Calculated properties

LiVOsSn in F-43m by r²SCAN -> atomic volume 14.8 Å^3/atom
Ag2ZnSnS4 in Aem2 by PBEsol -> atomic volume 22.3 Å^3/atom
Sc3RhCo2 in I4/mmm by r²SCAN -> atomic volume 16.0 Å^3/atom
Ba2ZnAsBi in P21/m by PET-MAD-S 1.6 (machine-learned potential) -> atomic volume 36.2 Å^3/atom
C15 HfW2 in Fd-3m by HISS -> atomic volume 18.1 Å^3/atom; vs lab value: volume 18.08 Å³/atom (diffraction)
ordered Hf0.5Ti0.5WSi in Amm2 by MACE-MPA-0 (machine-learned potential) -> atomic volume 15.6 Å^3/atom
Ag4IrCu3 in C2/m by r²SCAN -> atomic volume 14.9 Å^3/atom
LaFCl2 in R3m, under uniaxial strain of +0.5% in the [1-100] direction by PBEsol+D3 (remark: doubtful: it relaxed to a cell whose proportions differ from the given one's by over 8%) -> atomic volume 22.0 Å^3/atom
CoNi6Sb in P4/mmm by PET-OMat-S (machine-learned potential) -> atomic volume 11.9 Å^3/atom
Nb7Mo in P4/mmm, biaxially strained by +0.75% in the (110) plane by GFN1-xTB (tight binding) -> atomic volume 18.7 Å^3/atom
PuGe2 in C2/c, under uniaxial strain of +0.75% in the [001] direction by MACE-MPA-0 (machine-learned potential) -> atomic volume 21.8 Å^3/atom; vs lab value: unstrained PuGe2 (I41/amd): volume 19.36 Å³/atom (diffraction)
Pd3CuO in Pm-3m by PET-OMat-S (machine-learned potential) -> atomic volume 14.2 Å^3/atom